DFT results

r²SCAN gives orthorhombic ordered Ba0.5Ca0.5Nb2O4 (No. 28) a calculated min. direct gap of 0.98 eV. r²SCAN gives orthorhombic magnesium metastannate (No. 33) a calculated min. direct gap of 3.19 eV. HSE gives hexagonal LiEr3SiS7 (No. 173) (remark: 4f levels left out) a calculated min. direct gap of 3.56 eV. HSE predicts that orthorhombic Ag2GeS3 (No. 36) has a calculated min. direct gap of 1.86 eV, a density of 4.69 g/cm^3 and an energy above the convex hull of competing phases of -9 meV per atom. In the lab, it shows a smallest direct gap of 2.13 eV (powder, UV-vis diffuse reflectance) and a density of 4.828 g/cm³ (orthorhombic, calculated from lattice parameters, X-ray). HSE predicts that orthorhombic BaPdAs2 (No. 63) has a calculated min. direct gap of 0.78 eV. r²SCAN gives cubic Mg2RhH7 (No. 225) a calculated min. direct gap of 2.00 eV. HSE gives AlGeTe (R-3m) a calculated min. direct gap of 1.28 eV. HSE gives hexagonal copper antimony ditelluride (No. 186) a calculated min. direct gap of 0.84 eV, a density of 6.44 g/cm^3 and an energy above the convex hull of competing phases of 20 meV per atom.